Simulation summary

Q: What does rev-vdW-DF2 give for Se₄Sn₂TaTe₂ (space group P3m1, trigonal)?
A: The density of states within about 0.2 eV of the Fermi level is 0.582 states/eV per atom.

Q: What does PBEsol give for MoN₂V₃ (space group P3m1, trigonal)?
A: The density of states within about 0.2 eV of the Fermi level is 0.583 states/eV per atom, the shear modulus (Hill average) is 135.1 GPa, the Young's modulus (Hill average) is 345.8 GPa, the elastic constant C11 is 467.0 GPa, the elastic constant C12 is 107.3 GPa and the elastic constant C13 is 191.6 GPa.

Task: estimate the PBEsol result for NSc₄ (space group Cmce, orthorhombic).
Answer: density of states within about 0.2 eV of the Fermi level 1.809 states/eV per atom

Task: estimate the WC result for Nb (space group Im-3m) (-3% uniaxial strain along [001], other dimensions held).
Answer: density of states within about 0.2 eV of the Fermi level 1.528 states/eV per atom and mean Fermi velocity 5.540 10⁵ m/s

Q: What does vdW-DF3-opt1 give for AuCoSn (space group I4/mmm, tetragonal) (under 12 GPa pressure)?
A: The density of states within about 0.2 eV of the Fermi level is 0.753 states/eV per atom.

Task: estimate the optB88-vdW result for Nb₅Sn (space group Cmmm, orthorhombic).
Answer: density of states within about 0.2 eV of the Fermi level 0.899 states/eV per atom

Q: What does PBEsol give for GaMn₄Os (space group C2/m, monoclinic) (remark: doubtful)?
A: The density of states within about 0.2 eV of the Fermi level is 0.908 states/eV per atom, the spin polarisation near the Fermi level is 7.49 % and the largest spin moment on one atom is 2.219 μB.

Task: estimate the MS-B86bl result for Nb₂Ti₃V₄ (space group P3̄m1, trigonal).
Answer: density of states within about 0.2 eV of the Fermi level 1.233 states/eV per atom

Task: estimate the HSE06 result for AsCdNSi (space group I2₁2₁2₁, orthorhombic).
Answer: density of states within about 0.2 eV of the Fermi level 0.011 states/eV per atom

Task: estimate the LDA result for AsBa₂GeSb (space group P2₁/m, monoclinic) (at the lattice parameters of Ba₂SbSnAs) (remark: doubtful).
Answer: density of states within about 0.2 eV of the Fermi level 0.131 states/eV per atom

Q: What does r2SCAN give for C15 Co₂Ti (space group Fd3̄m, cubic)?
A: The density of states within about 0.2 eV of the Fermi level is 1.337 states/eV per atom.

Task: estimate the r2SCAN result for As₂CuEu₂Ni (space group P6̄m2, hexagonal).
Answer: density of states within about 0.2 eV of the Fermi level 1.984 states/eV per atom, spin polarisation near the Fermi level 91.02 % and largest spin moment on one atom 6.789 μB

Task: estimate the HSE06 result for Re₃Sb₂V₃ (space group R32, rhombohedral).
Answer: density of states within about 0.2 eV of the Fermi level 0.425 states/eV per atom

Q: What does MS1 give for CoCu₄Ni₅ (space group P4/mmm, tetragonal) (remark: doubtful: the average over energy may be far from the value at the Fermi level itself, and can even change the other way)?
A: The density of states within about 0.2 eV of the Fermi level is 0.800 states/eV per atom.

Q: What does PBEsol give for AlMoN₄Ru₂ (space group P3m1, trigonal) (at the lattice parameters of CrRu₂MoN₄)?
A: The density of states within about 0.2 eV of the Fermi level is 0.588 states/eV per atom.

Q: What does LDA give for CoMoNbRu (space group F4̄3m, cubic)?
A: The density of states within about 0.2 eV of the Fermi level is 1.524 states/eV per atom, the mean Fermi velocity is 1.921 10⁵ m/s, the spin polarisation near the Fermi level is -19.59 % and the largest spin moment on one atom is 0.211 μB.

Task: estimate the r2SCAN result for Re₅Si (space group Cmmm, orthorhombic).
Answer: density of states within about 0.2 eV of the Fermi level 0.959 states/eV per atom

Task: estimate the LDA result for Ag₅MgZn₂ (space group I4/mmm, tetragonal) (remark: doubtful: the k-mesh, or the interpolation on it, may be too coarse).
Answer: density of states within about 0.2 eV of the Fermi level 0.297 states/eV per atom

Task: estimate the r2SCAN result for ScHfGa4 (space group F-43m).
Answer: density of states within about 0.2 eV of the Fermi level 0.337 states/eV per atom

Q: What does WC give for Ag₃S₄Zr (space group P4̄3m, cubic)?
A: The density of states within about 0.2 eV of the Fermi level is 0.845 states/eV per atom.

Task: estimate the LDA result for C₄Nb₅Zr (space group P3m1, trigonal).
Answer: density of states within about 0.2 eV of the Fermi level 0.604 states/eV per atom

Task: estimate the MS1 result for GaGeV (space group P3₁12, trigonal).
Answer: density of states within about 0.2 eV of the Fermi level 0.557 states/eV per atom

Q: What does OFR2 give for Cu₃V (space group P4/mmm, tetragonal)?
A: The density of states within about 0.2 eV of the Fermi level is 0.744 states/eV per atom and the mean Fermi velocity is 3.684 10⁵ m/s.

Q: What does AM05 give for C40 tantalum disilicide (space group P6₄22, hexagonal) (uniaxially strained by -1% along [112̄0])?
A: The density of states within about 0.2 eV of the Fermi level is 0.374 states/eV per atom, the energy relative to the unstrained cell is 1.750 meV/atom and the uniaxial stress, positive in tension is -3.840 GPa.

Q: What does OFR2 give for PdTi (space group P4/nmm, tetragonal)?
A: The density of states within about 0.2 eV of the Fermi level is 1.034 states/eV per atom and the mean Fermi velocity is 2.310 10⁵ m/s.

Q: What does PBEsol give for ordered Cu₂Te₀.₅Se₂.₅ (space group I4/m, tetragonal)?
A: The density of states within about 0.2 eV of the Fermi level is 0.489 states/eV per atom.

Task: estimate the PBEsol result for Al₂Au₅Ca₂ (space group P4/mmm, tetragonal) (+0.5% biaxial strain parallel to (100)) (remark: doubtful).
Answer: density of states within about 0.2 eV of the Fermi level 0.416 states/eV per atom

Task: estimate the PBEsol result for AuNi₂Sn (space group F4̄3m, cubic).
Answer: density of states within about 0.2 eV of the Fermi level 0.593 states/eV per atom and mean Fermi velocity 6.037 10⁵ m/s

Q: What does r2SCAN give for NbNi₇ (space group P6̄m2, hexagonal)?
A: The density of states within about 0.2 eV of the Fermi level is 1.355 states/eV per atom, the shear modulus (Hill average) is 81.98 GPa, the Young's modulus (Hill average) is 219.4 GPa, the elastic constant C11 is 346.6 GPa, the elastic constant C12 is 180.2 GPa and the elastic constant C13 is 146.2 GPa.

Task: estimate the r2SCAN result for K2NiF4-type La₂NiO₄ (remark: not the ground state).
Answer: density of states within about 0.2 eV of the Fermi level 0.035 states/eV per atom, spin polarisation near the Fermi level 39.32 % and largest spin moment on one atom 1.659 μB
When La2NiO4 (P42/ncm) is measured, the ordered moment is 1.7 μB (for Ni, roughly).

Task: estimate the LDA result for CGeLaZn₂ (space group Cmcm, orthorhombic) (+1.6% biaxial strain parallel to (001)).
Answer: density of states within about 0.2 eV of the Fermi level 0.416 states/eV per atom

Task: estimate the r2SCAN+rVV10 result for ZnGeSe (space group P3m1) (on the lattice of HgGeSe).
Answer: density of states within about 0.2 eV of the Fermi level 0.229 states/eV per atom and mean Fermi velocity 4.961 10⁵ m/s